Computed values

| Crystal | Symmetry | Functional | Remark | Result | expt. |
|---|---|---|---|---|---|
| Ge3SiS8 | P-4m2 | HSE | - | calculated direct gap E_g^dir 2.67 eV; calculated E_g (with SOC) 2.43 eV | - |
| Ru2CaO6 | P-31m | HSE | - | calculated direct gap E_g^dir 2.52 eV | - |
| Be2LiCsI3Br3 | P1 | r2SCAN+rVV10 | - | calculated direct gap E_g^dir 4.88 eV | - |
| BaY2O4 | Pnma | SCAN | - | calculated direct gap E_g^dir 3.86 eV | - |
| SrNa4Sb2 | R-3m | HSE06+D3 | - | calculated direct gap E_g^dir 1.57 eV; volumetric mass density 3.66 g cm⁻³ | - |
| AuCuDy2Sr2Te3Se3 | P21/m | HSE | 4f levels left out | calculated direct gap E_g^dir 1.22 eV | - |
| WSeS | P-6m2 | HSE | - | calculated direct gap E_g^dir 1.27 eV | WSeS (alloy, P63/mmc): optical gap 1.77 eV (1 layer, micro-photoluminescence peak) |
| ZnCdMg2Se4 | I-42m | HSE | - | calculated direct gap E_g^dir 2.72 eV | - |